Simulation summary

Compound; Symmetry; Case; Theory; Calculated bandgap energy [eV]; observed
BInSb2; R3m; external pressure of 3 GPa; LAK; 0.0; -
Pb2Se6SnZr; Cm; applied [100]–[010] shear of +1.5%; PBE0@PBE; 2.0; -
GeLiO5Ta; C2/c; -; PBE; 3.8; -
AlIn5P6; P-4m2; external pressure of 3 GPa; SCAN; 1.6; -
O4SiSn; C2; under uniaxial strain of -1% in the [100] direction; PBE; 2.9; -
AlGa3In2N6; Pm; under biaxial strain of -1.5% in the (001) plane; mBJ; 1.5; -
ClMn2Sb; P4mm; -; rev-vdW-DF2; 0.0; -
CdCl2-type Cl2Ni; R-3m; under biaxial strain of -2% in the (0001) plane; HSE06; 3.9; unstrained Cl2Ni (R-3m): band gap 4.7 eV (single crystal, 100 K, photoconductivity)
LiBO2; P21/c; -1% biaxial strain in the (001) plane; PBEsol; 5.4; unstrained LiBO2 (P21/c): optical gap 7.56 eV (vacuum-UV transmission cutoff)
Au4KLaO8; I-4; -; HSE06@PBE; 3.2; -
baddeleyite (O2Zr); -; -; HSE06@PBE; 5.6; band gap 5.5 eV
Ba3O2S; I4/mmm; -; HSE06@PBE; 3.1; -